Computed values

1. InGaPSb in P3m1: GGA-PBEsol atomic volume 26.9 Å³/atom
2. PbCdMnFe in P4mm, #99, pressure: 3 GPa: GGA-PBEsol atomic volume 16.8 Å³/atom
3. HgCd$_{5}$S$_{3}$Te$_{3}$ in P3m1, #156, -1% (11-20) biaxial strain: Stillinger-Weber (force field) atomic volume 28.8 Å³/atom
4. rhombohedral Sb in R-3m: r²SCAN atomic volume 31.6 Å³/atom [experiment: volume = 30.21 Å³/atom (299 K, diffraction)]